Simulation summary

compound & space group & system & experiment & functional & remark & result \\
\hline
MgRaPH & P3m1 & - & - & GGA-PBEsol & - & average volume per atom 21.9 Å3/atom \\
PbBrI & P21/m & +2% biaxial strain in the (100) plane & - & HSE06+BSE & - & n(589 nm) with excitonic effects 2.698 \\
HfPdAgCd & F-43m & - & - & HSE & - & second-order elastic constant C44 63.99 GPa; Poisson's ratio (Voigt–Reuss–Hill average) 0.373 \\
RaS2 & C2/c & (001)-plane biaxial strain: +0.8% & - & HSE & without LO-TO splitting & highest optical phonon frequency at Γ 492 1/cm \\
Al4PtPd & P4/mmm & - & - & r2SCAN+rVV10 & doubtful & electronic density of states near the Fermi level (within about 0.4 eV) 0.317 states/eV per atom \\
Pt4ZrHfMg2 & P4/mmm & - & - & SCAN+rVV10 & - & electronic density of states near the Fermi level (within about 0.2 eV) 0.449 states/eV per atom \\
hexagonal close-packed zinc & - & input structure: Cmcm, No. 63 & resistivity 5.9 μΩ cm (cph) & r²SCAN & - & bulk resistivity at room temperature 6.2 μΩ cm \\
ScAlB4 & P6/mmm & 1 + 1 superlattice & - & GGA-PBEsol & - & in-plane ρ_0 × λ (⊥ c) 15.67 10⁻¹⁶ Ω m²; ρ × λ parallel to the c axis 7.916 10⁻¹⁶ Ω m²; Poisson's ratio (Voigt–Reuss–Hill average) 0.229; longitudinal wave speed c_L in a polycrystal 10.35 km s⁻¹; S-wave velocity of the polycrystalline material 6.135 km s⁻¹; Θ_D (elastic) 970.5 K \\
CsClF6 & R-3m & - & - & PET-MAD-S 1.6+D3(BJ) (machine-learned potential) & - & second-order elastic constant C44 9.69 GPa; Poisson's ratio (Voigt–Reuss–Hill average) 0.343; longitudinal wave speed c_L in a polycrystal 2.636 km s⁻¹; S-wave velocity of the polycrystalline material 1.288 km s⁻¹; Θ_D (elastic) 167.3 K \\
In2Sc2AlN5 & Imm2 & - & - & GGA-PBEsol & - & effective mass of electrons 0.47 m_0 \\
Pb4SSe2Te & P2/m & (001)-plane biaxial strain: -1.6% & - & r²SCAN & - & distance from sulfur to the furthest atom in its first coordination sphere 3.063 Å; out-of-plane strain normal to (001) 1.663 % \\
AlK2H5 & P4/mmm & - & - & PET-OMAD-S (machine-learned potential) & - & G_Hill 15.07 GPa; VRH Young's modulus 35.88 GPa; second-order elastic constant C11 39.42 GPa; second-order elastic constant C12 1.00 GPa; second-order elastic constant C13 9.61 GPa; second-order elastic constant C33 62.21 GPa \\
CaKCsH4 & I4mm & - & - & PBEsol+D3(BJ) & - & lowest optical-branch frequency at the BZ center (negative for an imaginary mode) 66.12 1/cm; average electronic part of the relative permittivity 3.325; long-wavelength refractive index n_∞ averaged over polarisation directions 1.824; optical birefringence (extraordinary minus ordinary) -0.016 \\
rock-salt SnSe & Fm-3m & - & volume 27.27 Å³/atom (diffraction) & DFT-LDA & - & average volume per atom 25.6 Å3/atom \\
AgCu2 & P63/mmc & - & - & HSEsol & - & calculated band gap E_g 0.00 eV \\
Mg2Zn2STe2Se & Pm & - & - & GGA-PBEsol & - & effective mass of electrons 0.14 m_0 \\
CuAu3 & Pm-3m & under +1.2% shear between [110] and [001] & unstrained CuAu3 (ordered L1_2, Pm-3m): band gap 0 eV (metallic, no gap) & HSE & - & calculated band gap E_g 0.00 eV \\
RuLiF6 & P312 & (11-20) in-plane biaxial strain of +3%, no out-of-plane cell relaxation & - & vdW-DF-C09 & - & calculated band gap E_g 0.86 eV \\
TiTeSe4 & C2/m & - & - & rVV10 & - & compression modulus 35 GPa \\
PtAgKF6 & P312 & - & - & r²SCAN & without LO-TO splitting & highest optical phonon frequency at Γ 579 1/cm \\
AlGa3PAs3 & Pmm2 & - & - & r²SCAN & - & static dielectric constant ε_0 12.2 \\
In4PAs2Sb & P-4m2 & - & - & HSE & - & S-wave velocity of the polycrystalline material 2.317 km s⁻¹; Θ_D (elastic) 249.4 K \\
NaCl-type gallium(II) telluride & - & -1% [111] uniaxial strain & - & HSE & - & lowest optical-branch frequency at the BZ center (negative for an imaginary mode) 73.41 1/cm \\
ZnHg3CdSe5 & R3m & - & - & r²SCAN & - & calculated band gap E_g 0.00 eV \\